DFT results

- HgBe3S2Se2 (space group Pmm2): PBEsol lowest optical phonon at the zone centre (negative if imaginary) 32.58 cm⁻¹, mean electronic relative permittivity 7.028, long-wavelength refractive index (mean over directions) 2.651
- Ga2O3 (space group R-3): PET-OMAD-S (machine-learned potential) shear modulus (Hill average) 81.96 GPa, Young's modulus (Hill average) 211.8 GPa, elastic constant C11 354.0 GPa, elastic constant C12 140.8 GPa, elastic constant C13 84.70 GPa, elastic constant C33 241.9 GPa; vs observed: Ga2O3 (C2/m): shear modulus = 79.9 GPa (single crystal, resonant ultrasound spectroscopy), Young's modulus = 209.3 GPa (single crystal, resonant ultrasound spectroscopy)
- TeSe₂ (space group C2/m), under biaxial strain of -3% in the (100) plane: PBEsol+D3(BJ) energy relative to the unstrained cell 13.75 meV/atom, mean in-plane stress, positive in tension -2.421 GPa
- Mg₃ZnTe₄ (space group P4̄3m): HISS theoretical smallest direct gap 3.123 eV
- VCrB₄ (space group Pmmm): r2SCAN+rVV10 volume 7.8 Å³ per atom
- Al₅As₂P₃ (space group R3m): LAK (remark: doubtful: it includes the strain energy of another functional's geometry) formation energy -0.68 eV per atom
- CsSnH (space group P21/m): vdW-DF-C09 (remark: without LO-TO splitting) highest zone-center phonon 1457 cm⁻¹
- Ag₂ScInS₄ (space group I4̄): r2SCAN+D3(BJ) volume 24.0 Å³ per atom